Calculated properties

## Cd3Zn2Se4Te (space group Cm), P = 4 GPa
GLLB-SC results
calculated minimum direct band gap: 1.479 eV

## CaMg2H6 (space group P4/mmm), +2.4% biaxial strain in the (110) plane, other dimensions held
HSE06 results
calculated minimum direct band gap: 3.488 eV

## ZnHfN2 (space group P3m1), at 10 GPa
B1WC results
calculated minimum direct band gap: 4.033 eV

## r-BN (space group R3m), P = 4.5 GPa
DD-r²SCANH results
calculated minimum direct band gap: 7.157 eV
measured: BN (hexagonal layered, P63/mmc): smallest direct gap = 6.36 eV (film, 300 K, photocurrent excitation spectroscopy)

## cesium mercury lead sulfide Cs2Hg3Pb2S8 (space group P-1)
HSE06 results
calculated minimum direct band gap: 2.092 eV

## HfSSe (space group P63mc)
DD-RSH-CAM results
calculated minimum direct band gap: 2.546 eV

## Rb-Mg-Bi compound RbMgBi (space group P4/nmm)
BLYP results
calculated minimum direct band gap: 0.277 eV

## wurtzite ZnO (space group P63mc), +0.8% biaxial strain in the (10-10) plane
PBEsol results
calculated minimum direct band gap: 0.681 eV
measured: unstrained ZnO (P63mc): band gap = 3.2 eV (300 K)

## BAl2N3 (space group Cc)
HSE06 results
calculated minimum direct band gap: 4.600 eV

## MgCu2GeSe4 (space group I-42m), +3% uniaxial strain along [001], other dimensions held
evGW0@r²SCAN results
calculated minimum direct band gap: 0.744 eV

## ordered Ga0.25Al0.75N (space group Cm), -1.5% (001) biaxial strain
HSE06 results
calculated minimum direct band gap: 5.053 eV
measured: Ga0.25Al0.75N (alloy, P63mc): band gap = 5.2 eV (film, doped, 295 K, photoluminescence)

## sodium scandium selenide NaScSe2 (space group R-3m)
B3PW91 results
calculated minimum direct band gap: 3.383 eV

## MgCd2ZnSe4 (space group R3m)
r²SCAN+D4 results
calculated minimum direct band gap: 1.407 eV

## beta-cristobalite SiO2 (space group I-42d), +4.5% shear deformation between [110] and [001]
WC results
calculated minimum direct band gap: 5.891 eV
measured: unstrained SiO2 (P42/mnm): optical gap = 8.75 eV (single crystal, 290 K, optical absorption threshold)

## ordered Sc0.5Ga0.5N (space group R-3m), ε_[11-20] = +0.8%, uniaxial
HSE06 results
calculated minimum direct band gap: 4.112 eV

## Mg2CdBN3 (space group P63/mmc), in the Mg2ZnBN3 lattice
HSE06 results
calculated minimum direct band gap: 0.482 eV